First-principles data

formula; space group; system; observed; method; result
chromium monoxide; No. 131; -; -; r2SCAN meta-GGA; net spin moment 0.00 μB/atom
NiFe4Ti3O12; No. 2; -; -; r2SCAN+U; E_f -2.32 eV/atom
Cu2MgS2; No. 164; -; -; DFT (PBE); cell volume per atom 15.8 Å3/atom
TiSi4C5; No. 156; -; -; DFT (PBE); E_f -0.16 eV/atom
Cs3CuO3; No. 146; -; -; DFT (PBE); "ρ_calc 4.16 g/cm3; formation energy with respect to competing phases 61 meV atom⁻¹; cohesion energy 3.09 eV/atom"
Ba2LuWO6; No. 225; -; -; r2SCAN meta-GGA; cell volume per atom 14.5 Å3/atom
indium(III) antimonide; -; -; band gap 0.18 eV (sphalerite, at Γ); r2SCAN meta-GGA; computed band gap Eg 0.00 eV
Y3Co2Si7; No. 38; -; -; r2SCAN meta-GGA; cell volume per atom 16.6 Å3/atom
α-manganese(II) selenide; -; -; MnSe (F-43m): band gap 3.4 eV (film); DFT (PBE); computed direct band gap 0.96 eV
Mg5Ir2Pt; I41/amd; compare: mixture; -; LDA against the same mixture; energy above the competing phase assemblage in the local-density approximation 32 meV atom⁻¹
HfOsAs; No. 62; -; -; r2SCAN meta-GGA; E_f -0.62 eV/atom
cesium tetrafluoroaluminate; No. 189; -; -; HSE06 hybrid DFT; computed direct band gap 9.38 eV